First-principles data

formula & symmetry & case & observed & method & remark & result \\
\hline
chalcopyrite silver gallium sulfide & I$\bar{4}$2d & +1.5% strain applied along the [001] axis & unstrained AgGaS2 (I-42d): highest zone-centre phonon 368.3 cm⁻¹ (E(TO) mode) & DFT-LDA & without LO-TO splitting & highest-frequency Γ mode without LO–TO splitting 360 cm^-1 \\
Cu2ZrTe3 & C2/m & at 4 GPa & - & DFT-LDA & - & density of states N(E) averaged over approximately E$_{F}$ ± 0.4 eV 0.149 states/eV per atom \\
LaTlSSe & P$\bar{6}$m2 & - & - & optB88-vdW & - & enthalpy of formation -1.61 eV/atom \\
Be$_{2}$ZnCdS$_{4}$ & Pm & - & - & DFT (PBEsol) & - & Debye temperature from elastic constants 408.5 K \\
Zr$_{5}$Mo & C2/m & (001)-plane biaxial strain: +1.2% & - & r2SCAN meta-GGA & without LO-TO splitting & highest-frequency Γ mode without LO–TO splitting 192 cm^-1 \\
Ge$_{6}$SSe$_{4}$Te & P3m1 & - & - & MVS & doubtful: the gap is so narrow that the bands may be inverted & electron band mass 0.16 mₑ \\
Y4GaPS2 & P2/m & - & - & r²SCAN-L & - & enthalpy of formation -1.72 eV/atom \\
Be2SnGeP4 & I-4 & - & - & r2SCAN meta-GGA & - & electron band mass 0.35 mₑ \\
Ba$_{2}$Zn$_{4}$AlGaCd$_{2}$ & Amm2 & - & - & DFT (PBEsol) & without LO-TO splitting & highest-frequency Γ mode without LO–TO splitting 224 cm^-1 \\
InBr & Cmcm & on the lattice of InI & unstrained InBr (Cmcm): smallest direct gap 2.33 eV (2 K, polarised reflection) & DD-RSH-CAM & - & calculated smallest direct gap 2.880 eV \\
Sc$_{3}$InN$_{4}$ & Pm$\bar{3}$m & - & - & WC & - & calculated energy band gap 0.43 eV \\
Na$_{3}$Sr$_{3}$P$_{2}$Sb & P$\bar{6}$2m & - & - & DFT (PBEsol) & doubtful & direction-averaged optical dielectric constant 8.690; direction-averaged lattice contribution to the thermal conductivity at 300 K 1.657 W/m·K; lattice thermal conductivity κ$_{⊥}$ (normal to c) at 300 K 1.659 W/m·K; c-axis lattice thermal conductivity at 300 K 1.653 W/m·K; direction-averaged lattice contribution to the thermal conductivity at 300 K with every element isotopically pure 1.659 W/m·K; polarization-averaged long-wavelength refractive index 2.948 \\